| Compound | Symmetry | System | Theory | Remark | Result | measured |
|---|---|---|---|---|---|---|
| HfTa2C | Cmmm, orthorhombic | uniaxial strain ε = +1% along [100] | r2SCAN meta-GGA | - | computed energy gap 0.00 eV | - |
| In4GaAs3Sb2 | Imm2, orthorhombic | (010) biaxial strain, ε = +2.25% | DFT (PBEsol) | - | computed energy gap 0.00 eV | - |
| Chevrel-phase Mo3S4 | - | - | non-SCC DFTB+LJ (tight binding) | doubtful: it relaxed to a cell whose proportions differ from the given one's by over 8% | volume per atom 21.6 Å³/atom | volume = 18.99 Å³/atom (diffraction) |
| Ca2LuNi7P3 | I-4m2, tetragonal | keeping the Ca2LuPt7P3 lattice | BLYP | - | average DOS within approximately ±0.4 eV of the Fermi level 0.650 states/eV per atom | - |
| CsLaCdTe3 | Cmcm, orthorhombic | uniaxial strain ε = -0.75% along [100] | HSE06 hybrid DFT | - | volume per atom 41.1 Å³/atom | unstrained CsLaCdTe3 (Cmcm): volume = 39.28 Å³/atom (293 K, diffraction) |
| BeCd3S4 | P-43m, cubic | - | evGW0@r2SCAN | - | computed direct gap Eg,dir 3.014 eV | - |
| Zr2VNi4Si4 | Imm2, orthorhombic | - | MACE-MPA-0 (machine-learned potential) | - | volume per atom 13.7 Å³/atom | - |
| Sr6Ca6SnSi5 | P-6, hexagonal | - | DFT (PBEsol) | - | volume per atom 30.1 Å³/atom | - |
| MgNiSn2O6 | R3 | spins ferromagnetic | HSE06 hybrid DFT | - | largest local spin magnetic moment μ_spin 1.737 μB | - |
| In2CaGe | Fm-3m, cubic | keeping the Li2CaGe lattice | r2SCAN meta-GGA | - | average DOS within approximately ±0.2 eV of the Fermi level 0.377 states/eV per atom; mean carrier speed at the Fermi energy 10.07 10⁵ m/s; elastic stiffness constant C11 113.2 GPa; elastic stiffness constant C12 183.5 GPa; elastic stiffness constant C44 55.27 GPa | - |
| Zr4NiPt3Ge4 | Pm, monoclinic | uniaxial strain ε = +3% along [010] | DFT-LDA | - | average DOS within approximately ±0.4 eV of the Fermi level 0.387 states/eV per atom | - |
| MoIr8 | I4/mmm | - | SevenNet-0 (machine-learned potential) | - | volume per atom 14.7 Å³/atom | - |
| SrIr2O6 | P-31m, trigonal | uniaxial strain ε = +2.25% along [0001] | DFT-LDA | - | average DOS within approximately ±0.2 eV of the Fermi level 0.837 states/eV per atom; spin polarization P close to the Fermi level 27.60 %; largest local spin magnetic moment μ_spin 0.460 μB | - |
| TaNb3W2Mo6 | Immm, orthorhombic | at 12 gigapascals | SOGGA | - | average DOS within approximately ±0.4 eV of the Fermi level 0.494 states/eV per atom | - |
| HfPd2In | P4/mmm | -0.75% uniaxial strain along [100] | DFT (PBEsol) | - | computed energy gap 0.00 eV | unstrained HfPd2In (Heusler, Fm-3m): band gap = 0 eV (a metal, no gap) |
| magnesium aluminate spinel | - | uniaxial strain ε = +1.5% along [111] | DFT (PBEsol) | - | reflectance R at λ = 589 nm 8.005 %; n at 589 nm 1.789; extinction coefficient at 589 nm 0.000; n at 193 nm 2.036; extinction coefficient at 193 nm 0.218 | unstrained MgAl2O4 (Fd-3m): refractive index = 1.718 (powder, at 589 nm, grain immersion) |